Calculated properties

AsF₃ [P6₃/mmc] by PBEsol => average volume per atom 10.4 Å3/atom
Rb₄ZrTiBi₄ [I222] by HSE06 => average volume per atom 44.5 Å3/atom
RuCoSi₄ [R3̄m], at 10 GPa by PET-OMat-S (machine-learned potential) => average volume per atom 13.3 Å3/atom
Ti₃Pb [Pm3̄m] by EAM (force field) => average volume per atom 21.8 Å3/atom
HfCrN [P4/nmm], -1% uniaxial strain along [001] by PBEsol => average volume per atom 11.5 Å3/atom
Hg₄SSe₂Te [P2/m] by r²SCAN => average volume per atom 24.2 Å3/atom
TiSi2-type TiGe₂, +2% uniaxial strain along [100] by HSE06 => average volume per atom 15.9 Å3/atom [experimental value: unstrained TiGe2 (Fddd): volume 15.97 Å³/atom (diffraction)]
Pb₃HfTi₂O₉ [P4/mmm], at 1.5 GPa by SevenNet-l3i5 (machine-learned potential) => average volume per atom 13.1 Å3/atom
Sc2TiZnN [P4/mmm], -3% uniaxial strain along [001] by r²SCAN => average volume per atom 15.5 Å3/atom
MoV₂C [Cmcm] by r²SCAN => average volume per atom 11.3 Å3/atom
MnGaAl₂ [I4/mmm] by HSE12s (remark: doubtful) => average volume per atom 16.6 Å3/atom
SrPd₂GaAl [I4̄m2] by r²SCAN => average volume per atom 20.2 Å3/atom
HfZr₂Ag [P4/mmm], +1% biaxial strain in the (110) plane by OFR2 => average volume per atom 21.0 Å3/atom
FeB-type HfSi [Pnma] by HSE06 => average volume per atom 17.0 Å3/atom [experimental value: volume 16.97 Å³/atom (diffraction)]
La₂Pt₂Pd₄B [I4/mmm], -2% biaxial strain in the (001) plane by PET-MAD-S 1.6 (machine-learned potential) => average volume per atom 17.2 Å3/atom
Ir8Ni [I4/mmm], at 5 GPa by r²SCAN => average volume per atom 13.8 Å3/atom
Zn₆S₃SeTe₂ [Cm] by PET-MAD-S 1.6 (machine-learned potential) => average volume per atom 23.0 Å3/atom
Mg₂SnS₄ [I4̄2m] by PET-MAD-S 1.6+D3(BJ) (machine-learned potential) => average volume per atom 24.7 Å3/atom
Sn₅Ge₄Si₃ [P3m1] by r²SCAN => average volume per atom 26.9 Å3/atom
2H-YCuO₂ [P6₃/mmc], -4.5% biaxial strain in the (0001) plane by PET-OMat-S (machine-learned potential) => average volume per atom 14.6 Å3/atom
AlBAs₂ [R3m] by MACE-MPA-0 (machine-learned potential) => average volume per atom 18.5 Å3/atom
MoCr3B4 [Pm] by PET-OMat-S (machine-learned potential) => average volume per atom 8.9 Å3/atom
cinnabar-type HgSe [P3221] by rev-vdW-DF2 => average volume per atom 26.5 Å3/atom [experimental value: HgSe (F-43m): volume 28.07 Å³/atom (diffraction)]
Fe2S3N [Pm] by r²SCAN => average volume per atom 12.1 Å3/atom